Computed values

1. Heusler ZrCu2Al (Fm-3m): PET-OMat-S (machine-learned potential) (remark: without LO-TO splitting) maximum zone-center phonon frequency (no LO-TO splitting) 252 1/cm
2. hexagonal La2BiAlO6 (P-6m2, No. 187): MACE-MPA-0 (machine-learned potential) (remark: without LO-TO splitting) maximum zone-center phonon frequency (no LO-TO splitting) 859 1/cm
3. tetradymite-type Sb2SeTe2, -0.8% biaxial strain in the (0001) plane: vdW-DF-C09 (remark: without LO-TO splitting) maximum zone-center phonon frequency (no LO-TO splitting) 188 1/cm; vs experimental value: unstrained Sb2SeTe2 (rhombohedral tetradymite-type, R-3m): highest zone-centre phonon 168 cm⁻¹ (300 K, polarised micro-Raman)
4. wurtzite AlAs, on the lattice of GaAs: PET-MAD-S 1.6 (machine-learned potential) (remark: without LO-TO splitting) maximum zone-center phonon frequency (no LO-TO splitting) 369 1/cm; vs experimental value: unstrained AlAs (zinc blende, F-43m): highest zone-centre phonon 363 cm⁻¹ (Raman)
5. Mg2ZnO3 (P-3m1): DFT (PBEsol) (remark: without LO-TO splitting) maximum zone-center phonon frequency (no LO-TO splitting) 611 1/cm
6. wurtzite CdTe: PET-MAD-S 1.6+D3(BJ) (machine-learned potential) (remark: without LO-TO splitting) maximum zone-center phonon frequency (no LO-TO splitting) 147 1/cm; vs experimental value: CdTe (F-43m): highest zone-centre phonon 141 cm⁻¹ (Raman scattering)
7. hexagonal HfMoN2 (P-6m2, No. 187): DFT (PBE) (remark: without LO-TO splitting) maximum zone-center phonon frequency (no LO-TO splitting) 529 1/cm
8. cubic Hg3Bi2 (Pn-3m, No. 224): SevenNet-0 (machine-learned potential) (remark: without LO-TO splitting) maximum zone-center phonon frequency (no LO-TO splitting) 64 1/cm
9. cubic WO3 (Pm-3m, No. 221): DFT-LDA (remark: without LO-TO splitting) maximum zone-center phonon frequency (no LO-TO splitting) 605 1/cm
10. cubic Cu3Bi (Fm-3m, No. 225): DFT (PBEsol) (remark: without LO-TO splitting) maximum zone-center phonon frequency (no LO-TO splitting) 133 1/cm
11. CoFe (Pm-3m): DFT (PBEsol) (remark: without LO-TO splitting) maximum zone-center phonon frequency (no LO-TO splitting) 249 1/cm
12. trigonal Cu2ScGaO4 (P-3m1, No. 164): DFT (r2SCAN) (remark: without LO-TO splitting) maximum zone-center phonon frequency (no LO-TO splitting) 756 1/cm